- B6Co21Sn2 (Fm-3m): PBEsol+DMFT at 600 K with a fixed double counting magnetic-ion contribution to the states at the poorer edge of the DMFT gap (0 if there is no gap or a wide band sets it) 0.00 %, DMFT average long-lived local moment per Co atom 0.43 μ_B
- BeGeP2 (I-42d), (211) surface: DFT-r2SCAN specific surface energy 1.2 J/m^2
- cubic antiperovskite Ca3NP: DFT-r2SCAN D_calc 2.64 g/cm3, formation energy with respect to competing phases 28 meV/atom, atomisation energy per atom 4.10 eV/atom
- Ca3Cl3P(100) surface (Pm-3m): r2SCAN+rVV10 specific surface energy 0.5 J/m^2
- Fe17O18 (P-1): DFT-HSE06 D_calc 5.71 g/cm3, formation energy with respect to competing phases 46 meV/atom
- ZnMoO4 (P2/c): DFT-r2SCAN atomic volume 11 Å3/atom [measured: ZnMoO4 (P-1): volume 14.27 Å³/atom (diffraction)]
- spinel Cu2GeO4: DFT-r2SCAN D_calc 5.79 g/cm3, formation energy with respect to competing phases 42 meV/atom, atomisation energy per atom 4.47 eV/atom
- AsCaNi2Si (I4mm): r2SCAN+DMFT at 600 K with a fixed double counting magnetic-ion contribution to the states at the poorer edge of the DMFT gap (0 if there is no gap or a wide band sets it) 0.00 %
- Ba2O3Zn (C2/c): DFT-r2SCAN B_0 83 GPa
- ZrTi2 (P6/mmm), (20-21) surface: DFT-r2SCAN specific surface energy 1.9 J/m^2
- Ge2TeSe (R-3m): r2SCAN+rVV10 magnetization M 0.0 μB/atom
- alpha-CrO4Sr2: DFT-r2SCAN atomic volume 13 Å3/atom [measured: CrO4Sr2 (Pna21): volume 14.80 Å³/atom (diffraction)]